* Na2SnH6 in No. 225: PBEsol formation energy 0.12 eV per atom
* Ge2Si3C3 in No. 6: PET-OMat-S (machine-learned potential) (remark: without LO-TO splitting) highest zone-center phonon frequency 868 cm⁻¹
* Na2Li2SSe in P4mm: evGW0@r²SCAN calculated smallest direct gap 4.843 eV
* Sc2N in No. 166: r2SCAN density of states within about 0.2 eV of the Fermi level 0.668 states/eV per atom, mean Fermi velocity 2.992 10⁵ m/s, Drude plasma energy (mean over directions) 3.545 eV, Drude plasma energy (in the basal plane) 4.098 eV, Drude plasma energy (along c) 2.029 eV, resistivity times mean free path, ρλ (mean over directions) 12.93 10⁻¹⁶ Ω m²
* CdSn2Se2Te in No. 156, under biaxial strain of +1.5% in the (0001) plane: PET-MAD-S 1.6 (machine-learned potential) (remark: without LO-TO splitting) highest zone-center phonon frequency 146 cm⁻¹
* TlInCl2F4 in No. 12: CAM-B3LYP calculated band gap 5.40 eV
* Zr3Zn in No. 221: HSE06 bulk modulus 96 GPa
* GaAl2As2Bi in No. 119: M06 calculated smallest direct gap 1.375 eV
* Ba2LaTaSe6 in No. 148: PBEsol lowest optical phonon at the zone centre (negative if imaginary) 25.44 cm⁻¹
* D022 VNi3, [001] axis strained uniaxially by -0.8%: MEAM (force field) energy relative to the unstrained cell 0.573 meV/atom, uniaxial stress, positive in tension -1.856 GPa
* Bi3Sb2S in No. 164: PET-MAD-S 1.6 (machine-learned potential) shear modulus (Hill average) 24.75 GPa, Young's modulus (Hill average) 65.50 GPa, elastic constant C11 98.39 GPa, elastic constant C12 41.61 GPa, elastic constant C13 50.24 GPa, elastic constant C33 77.21 GPa
* VCoSi in No. 216: HSE06 calculated smallest direct gap 1.926 eV
* BaTiF6 (barium hexafluorotitanate) in No. 166, [11-20] axis strained uniaxially by -1.2%: G0W0+BSE binding energy of the lowest direct exciton 2.997 eV, energy of the lowest bright exciton 6.284 eV, refractive index at 589 nm with excitons 1.613
* YCu3B2 in No. 191: PBEsol elastic constant C33 210.8 GPa, elastic constant C44 108.7 GPa, Drude plasma energy (mean over directions) 5.953 eV, Drude plasma energy (in the basal plane) 5.497 eV, Drude plasma energy (along c) 6.773 eV, resistivity times mean free path, ρλ (mean over directions) 8.285 10⁻¹⁶ Ω m²
* Mg2Rh2P in No. 127: PBEsol density of states within about 0.2 eV of the Fermi level 0.452 states/eV per atom
* CsNaPH in No. 156, at 3 GPa: r²SCAN+D4 lowest optical phonon at the zone centre (negative if imaginary) 112.5 cm⁻¹, mean electronic relative permittivity 4.423, long-wavelength refractive index (mean over directions) 2.103, birefringence (extraordinary less ordinary index) -0.033
* Ba4MgIn in No. 123: WC+SOC (remark: doubtful) density of states within about 0.2 eV of the Fermi level 0.840 states/eV per atom
* Ba2Ag5LaSe5S in Cm, -1% biaxial strain in the (010) plane: r2SCAN static dielectric constant 14.4
* SnTiO3 in P21/m, -1.2% biaxial strain in the (010) plane: rVV10 calculated band gap 2.22 eV [lab value: unstrained SnTiO3 (R-3): band gap = 1.82 eV (powder, diffuse reflectance)]
* VMn3 in No. 221: SevenNet-0 (machine-learned potential) formation energy -0.10 eV per atom
* CaAgO2 in P4/mmm: RPA@r²SCAN (remark: doubtful: it includes the strain energy of another functional's geometry) formation energy -1.56 eV per atom
* Cs4Au2SbAs in No. 38: HSE06 volume 40.5 Å³ per atom
* AgCuIn2Se4 in No. 82: LDA (remark: without LO-TO splitting) highest zone-center phonon frequency 218 cm⁻¹
* Hf3Au in No. 223: HSE06 density of states within about 0.4 eV of the Fermi level 0.700 states/eV per atom, highest zone-centre vibration of the computed cell 210.4 cm⁻¹
* LaRh2Si2C in No. 139, in the LaRh2Si2N lattice: r²SCAN+SOC density of states within about 0.2 eV of the Fermi level 0.402 states/eV per atom
* VAsO5 (vanadyl arsenate) in No. 129: r2SCAN mean electron effective mass 3.06 electron masses
* Nb3VAu3 in No. 187: r2SCAN (remark: not the ground state; doubtful: two programs disagree under PBEsol) energy of mixing from Nb4Au3 and V4Au3 in the P6/mmm structure 3.175 meV/atom
* CuAg in No. 187: optB88-vdW volume 15.1 Å³ per atom
* Hf2PtS2Se4 in No. 156: r²SCAN+rVV10 elastic constant C13 12.48 GPa, elastic constant C33 34.82 GPa, elastic constant C44 13.17 GPa, Poisson's ratio (Hill average) 0.217
* Pb4GeSn3 in No. 35, [001] axis strained uniaxially by +3.6%: PBEsol calculated band gap 0.00 eV
* Ga2AsN in Pmc21: PET-OMat-S (machine-learned potential) energy of mixing from GaN and GaAs in the P63mc structure 214.3 meV/atom
* Ti2GaAl3 in R-3m: HSE06 formation energy -0.38 eV per atom